DFT results

Compound; Space group; System; Theory; Remark; Maximum zone-center phonon frequency (no LO-TO splitting) [cm-1]; measured
ordered ZnS0.5Te0.5; P3m1; at 1.5 GPa; PBEsol; without LO-TO splitting; 319; -
InAlAsSb; Pmm2; +3.6% uniaxial strain along [001]; PBE+D3(BJ); without LO-TO splitting; 330; -
rutile TiO2; P42/mnm; +2.25% biaxial strain in the (001) plane, other dimensions held; Buckingham (force field); without LO-TO splitting; 793; unstrained TiO2 (rutile, P42/mnm): highest zone-centre phonon = 826 cm⁻¹ (Raman-active B2g mode)
ZnLiAl; P4mm; -; PET-MAD-S 1.6 (machine-learned potential); without LO-TO splitting; 362; -
hcp Mg; P63/mmc; at 4 GPa; PBE; without LO-TO splitting; 274; Mg (hcp, P63/mmc) at ambient pressure: highest zone-centre phonon = 7.23 THz (290 K, Γ3+ mode, from force-constant fit to measured phonon data)
NbSe2; -; sheet, +2% biaxial strain in its plane; LDA; without LO-TO splitting; 281; -
ordered SrZr0.5Ti0.5O3; Fm-3m; -; r2SCAN+rVV10; without LO-TO splitting; 863; -
HgZn2Se3; Immm; -; PBE+D3; without LO-TO splitting; 186; -
Si3Ge2Sn; P3m1; -; LDA; without LO-TO splitting; 474; -
HgZnTe2; R3m; +2% biaxial strain in the (0001) plane; PET-OMAD-S (machine-learned potential); without LO-TO splitting; 173; -
NbMoS2Se2; P3m1; -; GFN1-xTB (tight binding); without LO-TO splitting; 355; -
B2 W0.5Mo0.5; -; -4.5% uniaxial strain along [111]; EAM (force field); without LO-TO splitting; 250; -
15R-SiC; -; -1% biaxial strain in the (0001) plane; r2SCAN; without LO-TO splitting; 956; unstrained SiC (15R, R3m): highest zone-centre phonon = 965 cm⁻¹ (Raman)
YPaO4; I41/amd; +4.5% biaxial strain in the (001) plane; r2SCAN+D3(BJ); without LO-TO splitting; 639; -
ScGa2AlS6; R3; -; SevenNet-l3i5+D3(BJ) (machine-learned potential); without LO-TO splitting; 375; -
tetradymite-type Sb2SeTe2; R-3m; +1% biaxial strain in the (0001) plane; MACE-MPA-0+D3(BJ) (machine-learned potential); without LO-TO splitting; 176; unstrained Sb2SeTe2 (rhombohedral tetradymite-type, R-3m): highest zone-centre phonon = 168 cm⁻¹ (300 K, polarised micro-Raman)